First-principles data

At the DD-r²SCANH level, rhombohedral Al3 In2 N8 Sc3 [R3m] shows a computed widest gap near the Fermi level of 2.104 eV and a computed gap between filled and empty levels of 2.104 eV.
According to PBEsol, Be substituting for Mg in NiAs-type MgTe [P63/mmc] (12.5% Be) has a computed widest gap near the Fermi level of 0.987 eV and a computed gap between filled and empty levels of 0.987 eV. As measured, undoped MgTe (F-43m) has a band gap of 3.6 eV.
At the DD-r²SCANH level, Pd substituting for Mg in MgAl2O4 [I41/amd] (1 in 4) (remark: doubtful: the run may have ended in a false, metastable or unconverged electronic or spin state) shows a computed widest gap near the Fermi level of 1.838 eV and a computed gap between filled and empty levels of 0.000 eV.
At the HISS level, triclinic Br2 Cs1 F1 Sn1 [P-1] shows a computed widest gap near the Fermi level of 3.926 eV and a computed gap between filled and empty levels of 3.926 eV.
At the BLYP level, the Sb(Si) defect in trigonal Ba3 Ga3 Nb1 O14 Si2 [P321] (1 in every 4 substituted) shows a computed widest gap near the Fermi level of 2.423 eV and a computed gap between filled and empty levels of 0.340 eV.
According to DD-RSH-CAM, monoclinic WO3 [P21/c] has a computed widest gap near the Fermi level of 3.444 eV and a computed gap between filled and empty levels of 3.444 eV. In the lab, WO3 (P21/c) shows a band gap of 2.6 eV (bulk).
At the HSE06 level, Fe substituting for Ni (site 3 of 3) in Ba6Ni5O15 [R32] (1 in 5) (remark: doubtful) shows a computed widest gap near the Fermi level of 2.243 eV.
At the DD-PBE0 level, the Vac(Sc)^× defect (site 1 of 4) in orthorhombic ordered Sc0.875Al0.125N [Pmmm] (cell size N_atoms = 32) (remark: doubtful: the moment doesn't fit the electron count, so bands are partly filled on this k-mesh) shows a computed widest gap near the Fermi level of 0.334 eV, a computed gap between filled and empty levels of 0.000 eV, a net spin moment of the cell of 1.75 μB and a largest spin moment on one atom of 0.343 μB.
At the RS-DDH level, the W(Ni) defect in hexagonal barium nickelate [P63mc] (1 in every 6 substituted) shows a computed widest gap near the Fermi level of 2.596 eV, a computed gap between filled and empty levels of 2.596 eV, a net spin moment of the cell of 2 μB and a largest spin moment on one atom of 1.599 μB.
According to PBEsol, tetragonal As1 Be3 Cd12 Se14 [I-4] (remark: doubtful: the moment doesn't fit the electron count, so bands are partly filled on this k-mesh) has a computed widest gap near the Fermi level of 0.803 eV and a computed gap between filled and empty levels of 0.000 eV.
At the HSE06 level, the Cr(Mn) defect in tetragonal H5 Mn1 Rb3 [I4/mcm] (1 in every 4 substituted) (remark: not the ground state; doubtful) shows a computed widest gap near the Fermi level of 1.776 eV.
At the HSE06 level, cubic ordered Sc0.75In0.25N [Pm-3m] shows a computed widest gap near the Fermi level of 1.393 eV and a computed gap between filled and empty levels of 1.393 eV.
According to r2SCAN, the Ga(Al) defect (site 3 of 7) in rhombohedral Al7 As1 P2 Sb4 [R3m] (1 in every 28 substituted) has a computed widest gap near the Fermi level of 0.766 eV and a computed gap between filled and empty levels of 0.766 eV.
At the HISS level, the Ir(Rh) defect in a sheet of Rh1 S3 Sb1 (1 in every 8 substituted) shows a computed widest gap near the Fermi level of 1.413 eV and a computed gap between filled and empty levels of 1.413 eV.
At the r2SCAN level, trigonal Ac1 Mg1 O6 Re1 [P312] shows a computed widest gap near the Fermi level of 2.248 eV and a computed gap between filled and empty levels of 2.248 eV.
According to HISS, copper molybdate-III (remark: not the ground state) has a computed widest gap near the Fermi level of 3.383 eV, a computed gap between filled and empty levels of 3.383 eV and a largest spin moment on one atom of 0.802 μB.